## MgZnO₂ [P6̄m2, no. 187], (101̄0) biaxial strain, ε = -1%
PET-OMAD-S (machine-learned potential) results
volume: 11.1 Å³ per atom

## HfMoN₂ [P6̄m2, no. 187]
LAK results
volume: 11.2 Å³ per atom

## FeCo₂Ni₂ [I4/mmm, no. 139]
MACE-MPA-0 (machine-learned potential) results
volume: 11.1 Å³ per atom

## C15 SrPd₂
DFT (PBEsol) results
volume: 19.6 Å³ per atom
experiment: volume = 19.97 Å³/atom (diffraction)

## GeSi₂N₄ [I4̄2d, no. 122]
DFT (PBE) results
volume: 10.4 Å³ per atom

## NbMoS₄ [P6̄m2, no. 187], +0.75% [112̄0] uniaxial strain
rev-vdW-DF2 results
volume: 18.9 Å³ per atom

## TaSbO₅ [Amm2, no. 38]
DFT (PBEsol) results
volume: 13.8 Å³ per atom

## Sr₂ZrTiO₆ [P4/mmm, no. 123], at p = 5 GPa
CHGNet 0.3.0 (machine-learned potential) results
volume: 13.1 Å³ per atom